compound	symmetry	case	theory	result	measured
ZnCoS2	#115	-	HSE06	calculated minimum direct band gap 3.44 eV	-
Li2TaNbO6	#146	-	r2SCAN with independent particles and HSE06's gap, at 589 nm	birefringence at 589 nm (if below the direct band gap) 0.059; sub-direct-gap refractive index n(589 nm) 2.17	-
K7Ba5Cu7O12	Amm2	-	Boltzmann equation in the hybrid HSE06	relative coherence contribution to the lattice thermal conductivity at room temperature (HSE06) 32 %; ratio of largest to smallest principal lattice thermal conductivity at room temperature from the phonon Boltzmann equation at the HSE06 level 1.23; lowest directional lattice thermal conductivity at room temperature from the Boltzmann transport equation with HSE06 1.01 W m-1 K-1; mean phonon Γ/ω (HSE06, 300 K) 5.9 %; average lattice thermal conductivity at room temperature from the Boltzmann transport equation (HSE06) 1.10 W m-1 K-1	-
SrLaOs2Ir2Si4	#115	-	r²SCAN	ΔH_f -0.87 eV/atom	-
Ga3SiCN3	#6	-	r²SCAN	density ρ 5.48 g/cm3; formation energy with respect to competing phases 52 meV per atom; cohesive energy per atom 4.99 eV/atom	-
Mg3TeSe2	Cc	-	r2SCAN+rVV10	shear modulus G 16 GPa; Young's modulus E 42 GPa	-
MgSbSe2Cl	P21/m	-	HSE06+D3	ΔH_f -1.03 eV/atom	-
Sc5O4	#164	-	r²SCAN	incompressibility 152 GPa	-
Ca2BiScGe2O9	#14	temperature: 300	Boltzmann equation in PET-MAD, on a structure that the potential relaxed and DFT didn't	off-diagonal fraction κ_OD/κ_L at room temperature (phonon Boltzmann transport, MLFF) 54.34 %; 4-phonon scattering normalised by total scattering for heat-transporting modes at room temperature (phonon Boltzmann equation, MLFF) 11.9 %; phonon MFP at 50% of cumulative κ_L at room temperature from the Boltzmann transport equation with an MLIP 5.6 nm; a-axis lattice thermal conductivity at room temperature (BTE, machine-learned potential) 1.21 W m-1 K-1; phononic thermal conductivity κ_ph parallel to the crystallographic b axis at room temperature from the BTE with a machine learning potential (MLP) 1.22 W m-1 K-1; lattice contribution to the c-axis thermal conductivity at room temperature from Boltzmann transport theory with a machine learning potential (MLP) 1.22 W m-1 K-1	-
Y2InSi2 (301)	#127	-	r²SCAN	work function Φ 3.78 eV	-
TiZn4	#166	-	r²SCAN	total magnetic moment per atom 0.00 μB per atom	-
beta-BiFeO3	Pnma	-	r2SCAN+U	maximum atomic magnetic moment μ_max 3.95 μ_B; magnetization 0.00 T; energy of the lowest non-ferromagnetic order relative to the ferromagnetic state -197 meV per magnetic atom	BiFeO3 (perovskite, R3c): ordered moment 3.7 μB (for Fe, neutron diffraction); BiFeO3 (rhombohedral R3c): saturation magnetisation 0.0149 T (film, 298 K, weak ferromagnetism, maximum field 30 kOe, substrate contribution subtracted, magnetic hysteresis loop)
trisodium phosphate (Na3PO4)	#218	-	r²SCAN	total magnetic moment per atom 0.00 μB per atom	-
Nb4ZnGa9	Cmmm	spin-orbit: if heavy	isotropic Eliashberg theory in r2SCAN	superconducting critical temperature T_c (isotropic Migdal–Eliashberg, r2SCAN, with any spin–orbit coupling correction) 2.5 K	-
Ca2YTe3	#164	-	r²SCAN	incompressibility 47 GPa	-
AlGe2P	#160	-	r²SCAN	shear modulus G 53 GPa; Young's modulus E 130 GPa	-
LuScH2O2	#115	-	r²SCAN	incompressibility 151 GPa	-
PbGeTe2	R3m	-	r²SCAN	volume per atom 31.3 Å3/atom	-
zinc-blende beryllium telluride	-	-	an optimally tuned hybrid (PBE-based)	short-range HFX fraction α_SR (tuned) 35.2 %; second central moment of the Wannier function used in the tuning procedure 2.81 Å²	-
Mg3Ta4ReAu4	#123	spin-orbit: if heavy	the Boltzmann equation for a metal (r2SCAN, scaled by Ziman's formula, with PBEsol's spin-orbit correction)	phonon-limited resistivity at 77 K from the Ziman formula (r2SCAN, including any spin-orbit correction) 8.68 uOhm cm	-
CrZrV2O6	#146	temperature: 300	Boltzmann equation in r2SCAN	r2SCAN Boltzmann-equation mean phonon linewidth relative to frequency at room temperature 0.98 %; Wigner coherence term as a fraction of the total lattice thermal conductivity at room temperature (r2SCAN, Boltzmann transport) 1.36 %	-
1T-germanium disulfide	#164	-	HSE06+D3	volume per atom 18.7 Å3/atom	GeS2 (I-42d): volume 22.88 Å³/atom (diffraction)
FeW6O12	#146	-	r²SCAN	density ρ 9.12 g/cm3; formation energy with respect to competing phases 48 meV per atom; cohesive energy per atom 6.50 eV/atom	-
sodium iron phosphate (NaFePO4)	#14	-	r2SCAN+U	wavenumber of the softest optical phonon 53 cm⁻¹	-
ScSbTe (111)	#129	-	r2SCAN+rVV10	surface formation energy 0.58 J/m^2	-
La4Al4Ge6Si12O13	Immm	-	HSE06	calculated minimum direct band gap 1.27 eV	-
Ba4Ca2YAgHf8O24	#6	-	r²SCAN	incompressibility 163 GPa	-
TiSnO4	Pmma	-	r2SCAN+U	shear modulus G 54.2 GPa; Young's modulus E 148 GPa	-
CrPd	#63	-	r²SCAN	ΔH_f -0.04 eV/atom	-
Ti13Co2	#2	-	r²SCAN	total magnetic moment per atom 0.00 μB per atom	-
Pb2MgWO6	Pa-3	-	Meep, on r2SCAN with the gap of HSE06	wire-grid polarization extinction ratio (PER) at 193 nm 31.6 dB; wire grid polariser transmission at 193 nm 27 %	-
MgNb6O16	#1	-	PBEsol	volume per atom 11.8 Å3/atom	-